Calculated properties

Y$_{3}$Au$_{2}$Mg$_{3}$ (P$\bar{6}$2m, #189) | DFT (PBEsol) | mean atomic volume: 24.1 A^3/atom
Cr$_{5}$B$_{3}$ (I4/mcm, #140), under biaxial strain of +0.75% in the (001) plane | SCAN+rVV10 | mean atomic volume: 9.0 A^3/atom; vs measured: unstrained Cr5B3 (I4/mcm): volume = 9.18 Å³/atom (diffraction)
MoS$_{2}$ (P$\bar{6}$m2, #187) | rev-vdW-DF2 | mean atomic volume: 19.5 A^3/atom; vs measured: MoS2 (R3m): volume = 17.73 Å³/atom (diffraction)
AuNi2InSb (P3m1) | DFT (r2SCAN) | mean atomic volume: 17.0 A^3/atom